## orthorhombic K8Sb2Te [Immm]
r²SCAN+rVV10 results
electron occupation of the 3p subshell per potassium atom: 6.0
centre of gravity of the occupied K 3p states with respect to the top of the valence band: -14.90 eV
electron occupation of the 5s subshell per antimony atom: 1.8
centre of gravity of the occupied Sb 5s states with respect to the top of the valence band: -7.27 eV
electron occupation of the 5p subshell per antimony atom: 4.8
centre of gravity of the occupied Sb 5p states with respect to the top of the valence band: -0.38 eV

## orthorhombic Ca4Bi6O13 [Amm2]
r²SCAN results
mean atomic volume: 16.3 Å3/atom

## rhombohedral Ba3Co2O8 [R-3m]
r²SCAN+U shifted to the HSE06 gap results
refractive index for 589 nm light polarised normal to the c axis: 2.32
refractive index nc at 589 nm: 2.33

## orthorhombic Sc2ZrAu4Zn2 [Amm2]
r²SCAN results
mean Sc Bader volume: 11.1 Å^3
mean Zr Bader volume: 14.2 Å^3
mean Au Bader volume: 24.6 Å^3
mean Zn Bader volume: 15.4 Å^3

## Cs2HfBr4Cl2 [C2/m]
HSE results
theoretical VBM–CBM gap: 4.51 eV

## orthorhombic K3AgO2 [Ibam]
r²SCAN results
theoretical direct gap Eg^dir: 2.24 eV

## tetragonal V4MnIr5 [P4/mmm]
r²SCAN results
electric field gradient (EFG) Vzz at manganese nuclei: -0.69 ×10²¹ V/m²
EFG asymmetry parameter η at the Mn site: 0.00
magnitude of the Mn quadrupole coupling constant: 5.54 MHz
highest nuclear quadrupole resonance frequency of manganese: 1.66 MHz

## monoclinic Ba2Ni2Sb2N [C2/m]
r²SCAN results
average Bader charge of Ba: 1.30 e
average Bader charge of Ni: -0.04 e
average Bader charge of Sb: -0.60 e
average Bader charge of N: -1.33 e

## BaAgAuSe2 [Cmme]
r²SCAN+rVV10 results
electron occupation of the 4d subshell per silver atom: 9.9
centre of gravity of the occupied Ag 4d states with respect to the top of the valence band: -4.07 eV
electron occupation of the 5p subshell per barium atom: 6.0
centre of gravity of the occupied Ba 5p states with respect to the top of the valence band: -13.65 eV
electron occupation of the 5d subshell per gold atom: 9.6
centre of gravity of the occupied Au 5d states with respect to the top of the valence band: -4.02 eV

## tetragonal CePaSi2O8 [I-4m2]
r²SCAN results
electron band mass: 12.00 m0

## monoclinic Ti2AsTe6 [C2/m]
r²SCAN+rVV10 results
electronic DOS at the Fermi energy: 0.35 per eV per atom

## cubic Rb2PdSnBr6 [Fm-3m]
r²SCAN+rVV10 results
electron occupation of the 4p subshell per rubidium atom: 6.0
Rb 4p-band center vs. EF (occupied states): -11.21 eV
electron occupation of the 4d subshell per palladium atom: 9.0
Pd 4d-band center vs. EF (occupied states): -2.47 eV
electron occupation of the 5s subshell per tin atom: 1.7
Sn 5s-band center vs. EF (occupied states): -6.34 eV

## tetragonal SrAu6Ge2 [P4/mmm]
r²SCAN results
average Bader charge of Sr: 1.47 e
average Bader charge of Au: -0.29 e
average Bader charge of Ge: 0.14 e

## tetragonal Pd4Au3Bi [I4/mmm]
r²SCAN results
imaginary dielectric function ε2 (interband only) at 3 eV: 10
imaginary dielectric function ε2 (interband only) at 5 eV: 6.9

## tetragonal Sc2Ru5B2As [P4/mbm]
r²SCAN results
worst-axis resistivity scaling figure of merit ρ0 × λ: 23.6 ×10⁻¹⁶ Ω m²

## tetragonal Mg3HfPd12 [P4/mmm]
r²SCAN results
reflectivity at 450 nm: 60 %
reflectivity at 550 nm: 58 %
reflectivity at 633 nm: 55 %
reflectivity at 650 nm: 54 %

## orthorhombic Sc6RuGa5 [Cmmm]
r²SCAN results
stiffness coefficient c44: 78.6 GPa
stiffness coefficient c55: 79.0 GPa
stiffness coefficient c66: 24.9 GPa

## C10H6Cu2N4 [C2/c]
r²SCAN+rVV10 results
mean atomic volume: 11.2 Å3/atom
experimental value: volume = 11.91 Å³/atom (100 K, diffraction)

## orthorhombic La2PdCuZn4 [Amm2]
r²SCAN results
electron occupation of the 3d subshell per copper atom: 9.7
Cu 3d-band center vs. EF (occupied states): -3.39 eV
electron occupation of the 3d subshell per zinc atom: 9.9
Zn 3d-band center vs. EF (occupied states): -7.35 eV

## FePdAs [P21/m]
r²SCAN results
stiffness coefficient c44: 35.6 GPa
stiffness coefficient c55: 32.5 GPa
stiffness coefficient c66: 38.4 GPa
stiffness coefficient c15: 8.4 GPa
stiffness coefficient c25: -12.0 GPa
stiffness coefficient c35: -16.7 GPa

## monoclinic tetrachlorosilane (SiCl4) [P2_1/c]
r²SCAN+rVV10 results
formation enthalpy: -1.50 eV per atom

## monoclinic Ba6Co7F26 [Cm]
r²SCAN+U results
density-of-states mass of conduction electrons: 14 m0
300 K effective density of conduction-band states NC: 1.3e+21 cm^-3
energy separation to the next conduction band of the same spin: 0.20 eV
spin splitting between the conduction band edges: 0.28 eV
effective hole mass for density of states calculations: 16 m0
effective DOS Nv (T = 300 K): 1.6e+21 cm^-3

## orthorhombic ruthenium tetracarbonyl (RuC4O4) [Ibam]
r²SCAN+rVV10 results
splitting of the top two valence bands: 0.67 eV

## orthorhombic C2O2N2Br2 [P2_12_12_1]
r²SCAN+rVV10 results
electron band mass: 13.00 m0